Computed values

AlSc2In (Pmmm) | hybrid DFT (HSE06) | average volume per atom 20.9 Å³/atom
CuSn (P6/mmm) | hybrid DFT (HSE06) | average volume per atom 19.5 Å³/atom [experimental value: CuSn (P63/mmc): volume = 19.33 Å³/atom (diffraction)]
BN (Fmm2), at 1 GPa | r²SCAN+rVV10 | average volume per atom 8.6 Å³/atom [experimental value: BN (F-43m) at ambient pressure: volume = 5.91 Å³/atom (diffraction)]
PbSi3C3Sn (Pm), +2% biaxial strain in the (001) plane | hybrid DFT (HSE06) | average volume per atom 16.0 Å³/atom
cesium hexafluorostannate (Cs2SnF6) (No. 164) | optB88-vdW | average volume per atom 19.2 Å³/atom
fergusonite YNbO4 (C2/c) | DFT (r2SCAN) | average volume per atom 12.3 Å³/atom [experimental value: volume = 12.36 Å³/atom (diffraction)]
NiCuAl (No. 74) | DFT (r2SCAN) | average volume per atom 12.4 Å³/atom
ZrTiAu (No. 107) | EAM (force field) (remark: doubtful: it relaxed to a cell whose proportions differ from the given one's by over 8%) | average volume per atom 20.1 Å³/atom
CsRbTl2Hg2S4 (No. 3), biaxially strained by +1% in the (001) plane | DFT (PBEsol) | average volume per atom 33.6 Å³/atom
K2NiF4-type dicalcium silicate, biaxially strained by +3% in the (100) plane | hybrid DFT (HSE06) | average volume per atom 11.0 Å³/atom [experimental value: unstrained Ca2SiO4 (P21/c): volume = 12.38 Å³/atom (diffraction)]
RuGe2 (C2/m), +0.5% uniaxial strain along [100] | DFT-LDA | average volume per atom 15.3 Å³/atom
Sc3RuAg2 (No. 123), uniaxially strained by +2% along [001] | DFT (PBEsol) | average volume per atom 18.2 Å³/atom
Ca4In (No. 87) | TM | average volume per atom 35.6 Å³/atom
TiNiB (No. 63) | PET-OMat-S (machine-learned potential) | average volume per atom 10.6 Å³/atom
AcSCl (F-43m) | SevenNet-l3i5 (machine-learned potential) | average volume per atom 30.0 Å³/atom
Ag4SnSb (No. 12) | hybrid DFT (HSE06) | average volume per atom 20.8 Å³/atom
LuAgS2 (No. 5) | DFT (PBEsol) | average volume per atom 20.4 Å³/atom
Ni4In7Sn (No. 215) | SCAN | average volume per atom 19.2 Å³/atom
SbTeS (No. 12) | PET-OMAD-S (machine-learned potential) (remark: doubtful: it relaxed to a cell whose proportions differ from the given one's by over 8%) | average volume per atom 27.3 Å³/atom
CsSnFBr2 (No. 11), at 1.5 GPa | DFT-LDA | average volume per atom 26.6 Å³/atom
Rb2LiIrBr6 (P-3m1), +2.4% biaxial strain in the (11-20) plane | PET-OMat-S (machine-learned potential) | average volume per atom 33.9 Å³/atom
AgZnAsSe4 (No. 82) | r²SCAN+D3(BJ)-ATM | average volume per atom 24.3 Å³/atom
InGaS2 (P21/m), +1.6% biaxial strain in the (010) plane | DFT (PBEsol) | average volume per atom 27.5 Å³/atom
cesium auride oxide (Cs3AuO) (No. 194) | DFT (PBEsol) | average volume per atom 35.9 Å³/atom [experimental value: volume = 37.49 Å³/atom (diffraction)]
NbRuPtCu (No. 47) | vdW-DF2 | average volume per atom 15.9 Å³/atom
potassium aurate (KAuO2) (No. 12) | DFT (PBEsol) | average volume per atom 16.5 Å³/atom [experimental value: KAuO2 (Pmmm): volume = 15.75 Å³/atom (diffraction)]
Sc3Al2N5 (No. 166), biaxially strained by +1% in the (0001) plane | r²SCAN-L | average volume per atom 10.3 Å³/atom
Cd3Zn2Se3STe (Cm), +2% uniaxial strain along [010] | HSE12s | average volume per atom 27.0 Å³/atom
ScZr3Ga2 (No. 115) | DFT (PBEsol) | average volume per atom 20.0 Å³/atom
Hf2NbN2 (No. 160) | DFT (PBEsol) | average volume per atom 13.1 Å³/atom
MgCdSTe (R3m) | MS1 | average volume per atom 28.9 Å³/atom
In2Al4N3P3 (No. 156) | r²SCAN-L | average volume per atom 16.9 Å³/atom